* monoclinic SbScSeSTe (Cm, #8): rVV10 highest zone-centre vibration of the computed cell 263.3 cm⁻¹, energy of mixing from SbScSe2Te and SbScS2Te in the Cm structure 12.74 meV/atom
* monoclinic Y4In2O9 (yttrium indium oxide) (Cm, #8): DFT (r2SCAN) mean distance from Y to its 6 nearest neighbours 2.306 Å, mean distance from In to its 6 nearest neighbours 2.250 Å
* orthorhombic intermetallic NbAu2 (Immm, #71): hybrid DFT (HSE06) formation energy -0.1 eV/atom
* monoclinic GeSeSO8 (Cm, #8): PBEsol+D3(BJ) formation energy -1.1 eV/atom
* Li2PbF6 (P-31m): RPA@r2SCAN formation energy -2.5 eV/atom
* triclinic Ba2IrBiO6 (barium iridium bismuth oxide) (P-1, #2): DFT (r2SCAN) (remark: doubtful) magnetic moment 0.2 μB/atom
* rhombohedral AuGaSSe (R3m, #160): HSE06+D3(BJ) density of states within about 0.2 eV of the Fermi level 0.369 states/eV per atom
* monoclinic BeZn4Se2Te3 (Cm, #8), at 2 GPa: hybrid DFT (HSE06) theoretical band gap 2.2 eV
* tetragonal CaAg2SnSe4 (calcium silver tin selenide) (I-4, #82): r2SCAN+D3(BJ) theoretical band gap 1.0 eV
* cubic cesium auride oxide (Cs3AuO) (Pm-3m, #221): DFT (PBEsol) bulk modulus 16 GPa
* AgTl2AsTe2 (I-4m2): DFT (PBEsol) theoretical band gap 0.0 eV
* LiGa3As2Te2 (P-4m2): DFT (PBEsol) volume 26 Å³/atom
* cubic intermetallic HfTa (Fd-3m, #227): DFT (PBEsol) density of states within about 0.2 eV of the Fermi level 1.599 states/eV per atom, mean Fermi velocity 4.311 10⁵ m/s
* orthorhombic intermetallic ScRhPdCu (Pmmm, #47): DFT (LDA) density of states within about 0.2 eV of the Fermi level 0.557 states/eV per atom, mean Fermi velocity 4.094 10⁵ m/s
* tetragonal Sc8SiC5 (I-4, #82): DFT (PBEsol) volume 14 Å³/atom
* tetragonal intermetallic ScCuAg (I4mm, #107): PET-OMat-S (machine-learned potential) elastic constant C44 48.75 GPa, Poisson's ratio (Hill average) 0.318
* YNi3Zn2 (P6/mmm): DFT (LDA) density of states within about 0.2 eV of the Fermi level 0.461 states/eV per atom
* orthorhombic PbSi4C (Imm2, #44), -1.2% uniaxial strain along [010]: DFT (r2SCAN) lattice constant b 3.842 Å, density 4.792 g/cm³, mean distance to the nearest neighbour 2.203 Å, mean transverse strain 0.339 %
* CN (Pnnm), +0.5% biaxial strain in the (010) plane: DFT (PBEsol) energy relative to the unstrained cell 0.894 meV/atom, mean in-plane stress, positive in tension 5.003 GPa
* MnCuAl (P4/nmm): DFT (r2SCAN) density of states within about 0.2 eV of the Fermi level 0.622 states/eV per atom, shear modulus (Hill average) 97.95 GPa, Young's modulus (Hill average) 248.9 GPa, elastic constant C11 282.1 GPa, elastic constant C12 126.6 GPa, elastic constant C13 149.1 GPa
* D022 MoNi3: SevenNet-0 (machine-learned potential) lowest optical phonon at the zone centre (negative if imaginary) 162.0 cm⁻¹
* BaSrF2 (R-3m): DFT (LDA) (remark: without LO-TO splitting) highest zone-center phonon 306 cm-1
* hexagonal V3N (vanadium nitride) (P6_322, #182): OFR2 density of states within about 0.2 eV of the Fermi level 1.125 states/eV per atom
* tetragonal Co2Ni4In2BC (I4/mmm, #139), on the lattice of Ir2Ni4In2BC: SOGGA11 theoretical band gap 0.0 eV
* monoclinic TeSe3O8 (C2, #5): DFT (r2SCAN) mean distance from Te to its 4 nearest neighbours 2.036 Å, mean distance from Se to its 4 nearest neighbours 1.922 Å
* chalcopyrite CuGaS2 (I-42d): DFT (r2SCAN) volume 19 Å³/atom [experiment: volume = 18.75 Å³/atom (diffraction)]
* HfAuSn (F-43m): PET-OMat-S (machine-learned potential) shear modulus (Hill average) 9.01 GPa, Young's modulus (Hill average) 26.26 GPa, elastic constant C11 106.5 GPa, elastic constant C12 101.0 GPa, elastic constant C44 18.72 GPa, Poisson's ratio (Hill average) 0.457
* orthorhombic BaSrMgAs2 (barium strontium magnesium arsenide) (Cmc2_1, #36): hybrid DFT (HSE06) theoretical smallest direct gap 1.745 eV
* Au2GeSTe2 (P3m1): DFT (r2SCAN) volume 22 Å³/atom
* monoclinic Ra2SrCaBr8 (radium strontium calcium bromide) (C2/m, #12): PET-MAD-S 1.6 (machine-learned potential) volume 37 Å³/atom
* tetragonal SrIr2As2 (strontium iridium arsenide) (I4/mmm, #139): DFT (r2SCAN) volume 20 Å³/atom
* trigonal Ca2In2S5 (calcium indium sulfide) (P-3m1, #164), -0.8% biaxial strain in the (0001) plane: HSE06+D3 lowest optical phonon at the zone centre (negative if imaginary) 26.30 cm⁻¹